DFT results

Formula	Symmetry	Case	Method	Remark	Result	experiment
B2PAs	I-42d	-	r2SCAN	-	hole mass (harmonic mean over directions) 0.248 m_e	-
HfSSe	P6_3mc	-	HSE06	-	calculated smallest direct gap 2.432 eV	-
C2N2Se	Pbca	-	HSE06+D3(BJ)	-	mean electron effective mass 1.49 electron masses	-
Pb5Pt2	R-3m	-	optB88-vdW	-	density of states within about 0.2 eV of the Fermi level 0.508 states/eV per atom	-
CuY3Mg3Si2	P-62m	-	PET-MAD-S 1.6 (machine-learned potential)	without LO-TO splitting	highest zone-center phonon frequency 301 cm⁻¹	-
AuGa3O6	P-1	-	MACE-MPA-0 (machine-learned potential)	-	volume 11.5 Å³ per atom	-
Ti3NbAl12	Im-3m	-	rev-vdW-DF2	-	formation energy -0.35 eV per atom	-
ordered In0.875Ga0.125Te0.375Se0.625	P3m1	-1.5% (0001) biaxial strain	HSE06+D3	-	volume 31.2 Å³ per atom	-
Co4RuMnSc2C2	I4/mmm	-	r2SCAN	-	calculated band gap 0.00 eV	-
beta-Li3TaO4	C2/c	-2% uniaxial strain along [100]	r2SCAN	-	volume 9.2 Å³ per atom	unstrained Li3TaO4 (C2/c): volume = 9.43 Å³/atom (293 K, diffraction)
YBa5C6	C2/m	at 1 gigapascals	PBEsol	-	change in volume -2.004 %	-
MnLaSb2	P4/nmm	-	PBEsol	-	volume 24.7 Å³ per atom	-